Calculated properties

We ran PET-OMAD-S (machine-learned potential) on Au3BiS4 (space group I-42m) and found that its average volume per atom is 23.7 Å³ per atom. When hexagonal ZrO (space group P-62m) is calculated with r²SCAN, the average volume per atom is 12.9 Å³ per atom. Experimentally, ZrO (Fm-3m) has a volume of 12.33 Å³/atom (diffraction). We ran r²SCAN on ordered Mg0.5Zn0.5O (space group Cmmm) and found that its average volume per atom is 12.3 Å³ per atom. We ran r2SCAN+rVV10 on HfSnO (space group P3m1) and found that its average volume per atom is 20.4 Å³ per atom. When Rb2PbBrI3 (space group Immm) is calculated with GGA-PBEsol, the average volume per atom is 47.4 Å³ per atom. We ran rev-vdW-DF2 on SrCaLi2HfSe5 (space group Cm) and found that its average volume per atom is 23.6 Å³ per atom. We ran r2SCAN+D3(BJ) on dehydroxylated pyrophyllite (Al2Si4O11) (space group P-1) (-1.5% uniaxial strain along [010]) and found that its average volume per atom is 12.7 Å³ per atom. Measurements on unstrained Al2Si4O11 (P-1) find a volume of 13.02 Å³/atom (diffraction). When YLu2TaO7 (space group Cmcm) is calculated with SevenNet-l3i5 (machine-learned potential), the average volume per atom is 12.9 Å³ per atom. When HfGeSe4 (space group I41/a) (+2.4% uniaxial deformation along [100]) is calculated with GGA-PBEsol, the average volume per atom is 22.5 Å³ per atom. When AlB2-type vanadium diboride (+1.5% uniaxial deformation along [0001]) is calculated with N12, the average volume per atom is 7.8 Å³ per atom. Experimentally, unstrained VB2 (P6/mmm) has a volume of 7.82 Å³/atom (diffraction). We ran PET-OMat-S+D3(BJ) (machine-learned potential) on CaSe3 (space group Cmcm) (remark: doubtful: it relaxed to a cell whose proportions differ from the given one's by over 8%) and found that its average volume per atom is 25.0 Å³ per atom. We ran PET-OMat-S (machine-learned potential) on Ti5Ga (space group Cmmm) and found that its average volume per atom is 16.7 Å³ per atom. When ScBiSbInO6 (space group R3) (at 4 GPa) is calculated with r²SCAN, the average volume per atom is 13.8 Å³ per atom. We ran GGA-PBEsol on ZrBiSe (space group C2/m) and found that its average volume per atom is 24.0 Å³ per atom. When strontium pyroniobate (space group C2/m) is calculated with r²SCAN, the average volume per atom is 17.8 Å³ per atom. Experimentally, Sr2Nb2O7 (Cmc21) has a volume of 13.58 Å³/atom (diffraction). We ran SevenNet-l3i5 (machine-learned potential) on Zr2TiSb (space group P4/mmm) and found that its average volume per atom is 20.9 Å³ per atom. When MgZnHg4S5Se (space group Cm) is calculated with DFT-LDA, the average volume per atom is 23.7 Å³ per atom. We ran HSE on RbTlIn2Se2 (space group P-1) and found that its average volume per atom is 32.2 Å³ per atom. We ran r²SCAN on Pb3MgZnTe5 (space group R3m) and found that its average volume per atom is 30.7 Å³ per atom. When FrYS2 (space group P63/mmc) is calculated with PET-MAD-S 1.6+D3(BJ) (machine-learned potential), the average volume per atom is 29.7 Å³ per atom. We ran GGA-PBEsol on LaPd2Pt2Ag (space group Imm2) and found that its average volume per atom is 17.9 Å³ per atom. When calcium monotelluride (space group P63/mmc) is calculated with HSE, the average volume per atom is 32.8 Å³ per atom. As measured, CaTe (Fm-3m) has a volume of 31.93 Å³/atom (diffraction). When FePb (space group P6/mmm) is calculated with HISS, the average volume per atom is 21.7 Å³ per atom. We ran r²SCAN on Nb2NiRh3Al6 (space group I4mm) and found that its average volume per atom is 14.1 Å³ per atom.